Simulation summary

Task: estimate the HSE06 result for zinc-blende ZnSe [F-43m] (-1.5% uniaxial strain along [001]).
Answer: calculated smallest direct gap 2.391 eV
In the lab, unstrained ZnSe (F-43m) shows a band gap of 2.58 eV (298 K).

Q: What does PBE0 give for AlSi2HS [P3m1, #156]?
A: The calculated smallest direct gap is 2.909 eV.

Task: estimate the r2SCAN result for zinc-blende AlAs [F-43m] (+1.5% biaxial strain in the (001) plane).
Answer: calculated smallest direct gap 2.403 eV
Measurements on unstrained AlAs (F-43m) find a smallest direct gap of 3.13 eV.

Task: estimate the r2SCAN result for ZnMgO2 [Pmn2_1, #31] (+0.8% biaxial strain in the (001) plane).
Answer: calculated smallest direct gap 2.303 eV
Experiment gives ZnMgO2 (alloy, P63mc) a band gap of 4.5 eV (film).

Task: estimate the SCAN0 result for Ba2SSe [P4/mmm, #123] (on the lattice of Sr2SSe).
Answer: calculated smallest direct gap 3.456 eV

Q: What does evGW0@r2SCAN give for As2SSe2 [C2/m, #12]?
A: The calculated smallest direct gap is 1.418 eV.

Task: estimate the DD-PBE0 result for BeC2 [P4_2/mnm, #136].
Answer: calculated smallest direct gap 3.030 eV

Task: estimate the HISS result for Ba2CsF5 [I4/mmm, #139].
Answer: calculated smallest direct gap 8.902 eV

Task: estimate the HSE06+D3(BJ) result for AsSI [C2/m, #12].
Answer: calculated smallest direct gap 2.061 eV and hole mass (harmonic mean over directions) 0.463 m_e

Q: What does DD-r2SCANH give for BeO [P6_3/m, #176] (at 4.5 GPa)?
A: The calculated smallest direct gap is 10.47 eV.
In experiments on BeO (wurtzite, P63mc) at ambient pressure, the band gap is 10.5 eV (approximate value).

Task: estimate the DD-r2SCANH result for LaAcK2Se4 [P2/m, #10].
Answer: calculated smallest direct gap 3.917 eV

Task: estimate the HSE06 result for Ga2BeSiN4 [I-42m, #121] (on the lattice of BeAl2SiN4).
Answer: calculated smallest direct gap 5.126 eV

Q: What does HSE06+D3(BJ) give for HfSn2S6 [R-3]?
A: The calculated smallest direct gap is 1.868 eV, the hole mass (harmonic mean over directions) is 0.554 m_e, the shear modulus (Hill average) is 25.37 GPa, the Young's modulus (Hill average) is 63.33 GPa, the elastic constant C11 is 133.2 GPa and the elastic constant C12 is 39.06 GPa.

Task: estimate the r2SCANh result for ZnNaP [P4/nmm, #129].
Answer: calculated smallest direct gap 1.831 eV

Task: estimate the DD-RSH-CAM result for wurtzite ZnS [P6_3mc, #186] (+1.5% shear strain between [0001] and [1-100]).
Answer: calculated smallest direct gap 4.133 eV
When unstrained ZnS (2H, P63mc) is measured, the band gap is 3.91 eV (2 K, gap at Gamma).

Task: estimate the HSE06 result for chalcopyrite ZnSiAs2 (at 2 GPa).
Answer: calculated smallest direct gap 1.748 eV
When ZnSiAs2 (chalcopyrite, I-42d) at ambient pressure is measured, the smallest direct gap is 2.12 eV (300 K, A transition, pseudodirect material).

Q: What does HSE06+D3(BJ) give for GaBNAs [P-6m2, #187] (at 2 GPa) (remark: doubtful: the gap is so narrow that the bands may be crossed or inverted)?
A: The calculated smallest direct gap is 0.437 eV.

Q: What does GW (G₀W₀@r2SCAN) give for CdBa2O3 [Immm, #71] (on the lattice of Sr2CdO3)?
A: The calculated smallest direct gap is 3.654 eV.

Task: estimate the r2SCAN+rVV10 result for 2H-MoTe2 (+2% uniaxial strain along [11-20], other dimensions held).
Answer: calculated smallest direct gap 1.004 eV
Experimentally, unstrained MoTe2 (P63/mmc) has a smallest direct gap of 1.06 eV (spectroscopic ellipsometry).

Q: What does HSE06 give for TiPbF6 [Fm-3m, #225] (+1.5% uniaxial strain along [001])?
A: The calculated smallest direct gap is 5.500 eV.

Task: estimate the WC result for Lu2O2S [P-3m1, #164].
Answer: calculated smallest direct gap 2.963 eV
When it is measured, the optical gap is 4.48 eV (at an unstated temperature, by diffuse reflectance, on a powder).

Task: estimate the r2SCAN result for La2ScInO6 [R-3] (on the lattice of La2AlInO6).
Answer: calculated smallest direct gap 5.100 eV

Q: What does rMS-RPBEl give for Ge6SSeTe4 [P3m1, #156]?
A: The calculated smallest direct gap is 0.670 eV.

Q: What does HISS+SOC give for ZnBe3SeTe3 [Pm, #6]?
A: The calculated smallest direct gap is 2.320 eV.

Q: What does HSE06 give for alpha-GeTe [R3m, #160]?
A: The calculated smallest direct gap is 1.031 eV.

Q: What does HSE06 give for InN [F-43m, #216] (-1% uniaxial strain along [110])?
A: The calculated smallest direct gap is 0.461 eV.
Measurements on unstrained InN (zincblende, F-43m) find a band gap of 0.61 eV (direct).

Q: What does PBEsol give for Pb4STe3 [R-3m]?
A: The calculated smallest direct gap is 0.548 eV.

Task: estimate the HSE06 result for InScN2 [Pmmn, #59].
Answer: calculated smallest direct gap 3.136 eV

Q: What does LDA give for ZrSiC2 [P63mc]?
A: The calculated smallest direct gap is 0.604 eV.

Q: What does r2SCAN give for Cd2SSe [P-4m2] (+1.5% biaxial strain in the (110) plane)?
A: The calculated smallest direct gap is 1.129 eV.

Task: estimate the TASK result for CsCl-type BaTe (-0.5% biaxial strain in the (001) plane).
Answer: calculated smallest direct gap 2.329 eV

Task: estimate the rVV10 result for In3Ga3SSe5 [Cm] (+1.5% biaxial strain in the (001) plane, other dimensions held).
Answer: calculated smallest direct gap 0.205 eV